Relaxed structures from a DFT study of Cr on Al's site in Al2O3 (R-3c)

They can include metastable forms and reference structures, such as a clean host or a free molecule. Learned potentials proposed many of the starting structures, and made any amorphous part.

A periodic cell (Al31CrO48, charge -3, net moment 4 μB), relaxed in HSE06 with forces of up to 0.18 eV/Å left:
80
Lattice="-4.7595 -8.2436 0 -9.5189 0 0 -4.7595 -2.7479 -8.6638" pbc="T T T"
Al -14.32 -8.233 -8.431
Al -9.536 -8.231 -8.424
Al -11.865 -4.152 -8.448
Al -6.998 -4.13 -7.883
O -11.478 -10.618 -7.715
O -13.49 -9.55 -7.575
O -8.52 -9.477 -7.616
O -15.917 -8.382 -7.581
O -11.173 -8.269 -7.587
O -13.522 -6.847 -7.585
O -8.784 -6.743 -7.582
O -6.173 -5.745 -7.641
O -10.935 -5.505 -7.594
O -13.394 -4.503 -7.621
O -8.827 -4.216 -7.563
O -11.193 -2.663 -7.58
Cr -4.945 -2.909 -7.114
Al -11.903 -6.845 -6.752
Al -7.145 -6.964 -6.722
Al -9.549 -2.698 -6.734
Al -16.75 -9.683 -6.257
Al -11.889 -9.561 -6.291
Al -14.27 -5.501 -6.256
Al -9.527 -5.5 -6.264
O -15.055 -9.739 -5.397
O -7.88 -8.155 -5.401
O -12.646 -8.124 -5.397
O -15.212 -6.916 -5.397
O -10.438 -6.874 -5.414
O -7.882 -5.66 -5.413
O -12.593 -5.636 -5.407
O -10.25 -4.023 -5.404
O -8.117 -2.68 -5.416
O -10.332 -9.685 -5.325
O -12.738 -2.75 -5.302
O -5.329 -4.241 -5.104
Al -7.076 -4.092 -4.82
Al -14.299 -8.268 -4.563
Al -9.534 -8.265 -4.569
Al -11.896 -4.127 -4.537
Al -4.73 -2.756 -4.192
Al -11.911 -6.874 -4.103
Al -7.141 -6.879 -4.067
Al -9.527 -2.757 -4.082
O -8.825 -6.967 -3.287
O -11.163 -5.394 -3.263
O -8.607 -4.134 -3.287
O -6.413 -2.866 -3.286
O -6.218 -8.262 -3.224
O -11.007 -8.226 -3.222
O -13.55 -6.987 -3.241
O -6.431 -5.454 -3.178
O -3.783 -4.117 -3.194
O -11.133 -2.853 -3.184
O -8.796 -1.259 -3.249
O -4.051 -1.262 -3.245
Al -9.524 -5.487 -2.43
Al -4.749 -5.482 -2.415
Al -7.138 -1.405 -2.432
Al -2.41 -1.367 -2.275
Al -9.549 -8.238 -1.957
Al -7.127 -4.13 -2.038
Al -14.289 -8.25 -1.897
Al -11.903 -4.099 -1.915
O -7.933 -8.28 -1.2
O -7.85 -2.669 -1.157
O -12.63 -8.369 -1.073
O -10.282 -6.757 -1.106
O -5.486 -6.74 -1.086
O -12.81 -5.487 -1.107
O -8.091 -5.469 -1.131
O -10.237 -4.254 -1.11
O -5.481 -4.22 -1.099
O -3.111 -2.647 -1.078
O -5.684 -1.379 -1.09
O -10.417 -1.37 -1.037
Al -7.223 -6.844 -0.363
Al -9.484 -2.784 -0.255
Al -4.712 -2.734 -0.255
Al -11.92 -6.852 -0.223

A periodic cell (Al31CrO48, charge -3, net moment 4 μB), relaxed in DD-RSH-CAM:
80
Lattice="-4.7595 -8.2436 0 -9.5189 0 0 -4.7595 -2.7479 -8.6638" pbc="T T T"
Al -14.317 -8.235 -8.429
Al -9.539 -8.22 -8.427
Al -11.861 -4.158 -8.447
O -11.482 -10.62 -7.704
Al -7.003 -4.118 -7.709
O -13.498 -9.555 -7.577
O -8.502 -9.452 -7.631
O -15.912 -8.375 -7.586
O -11.169 -8.269 -7.581
O -13.526 -6.85 -7.59
O -8.779 -6.739 -7.585
O -6.177 -5.73 -7.628
O -10.933 -5.507 -7.593
O -13.392 -4.515 -7.629
O -8.828 -4.221 -7.557
O -11.197 -2.658 -7.579
Cr -4.898 -2.884 -7.16
Al -11.91 -6.847 -6.758
Al -7.142 -6.966 -6.722
Al -9.553 -2.698 -6.728
Al -16.744 -9.68 -6.259
Al -11.889 -9.561 -6.284
Al -9.531 -5.507 -6.262
Al -14.27 -5.486 -6.24
O -15.049 -9.739 -5.4
O -7.877 -8.155 -5.407
O -12.646 -8.121 -5.399
O -15.211 -6.911 -5.395
O -10.444 -6.876 -5.413
O -7.887 -5.665 -5.407
O -12.596 -5.637 -5.409
O -10.249 -4.021 -5.408
O -8.113 -2.69 -5.41
O -10.333 -9.682 -5.326
O -12.738 -2.749 -5.308
O -5.366 -4.213 -5.121
Al -7.101 -4.114 -4.699
Al -14.298 -8.265 -4.562
Al -9.534 -8.268 -4.571
Al -11.894 -4.122 -4.542
Al -4.735 -2.753 -4.207
Al -11.908 -6.874 -4.107
Al -7.147 -6.89 -4.073
Al -9.529 -2.749 -4.089
O -8.83 -6.968 -3.294
O -11.159 -5.395 -3.268
O -8.595 -4.133 -3.292
O -6.416 -2.872 -3.269
O -8.789 -1.259 -3.257
O -4.055 -1.258 -3.253
O -6.214 -8.255 -3.231
O -11.007 -8.227 -3.22
O -13.55 -6.985 -3.246
O -6.438 -5.439 -3.19
O -3.785 -4.133 -3.22
O -11.132 -2.865 -3.197
Al -9.524 -5.489 -2.428
Al -4.746 -5.486 -2.417
Al -7.142 -1.403 -2.428
Al -2.404 -1.371 -2.256
Al -9.551 -8.241 -1.965
Al -7.121 -4.133 -2
Al -14.288 -8.254 -1.911
Al -11.905 -4.102 -1.934
O -7.938 -8.273 -1.225
O -7.847 -2.671 -1.157
O -12.63 -8.37 -1.074
O -10.28 -6.754 -1.109
O -5.488 -6.742 -1.09
O -12.811 -5.487 -1.124
O -8.088 -5.481 -1.129
O -10.235 -4.256 -1.117
O -5.478 -4.227 -1.096
O -3.131 -2.667 -1.125
O -10.395 -1.376 -1.076
O -5.687 -1.381 -1.087
Al -7.229 -6.87 -0.363
Al -9.497 -2.777 -0.256
Al -4.696 -2.731 -0.258
Al -11.918 -6.845 -0.233
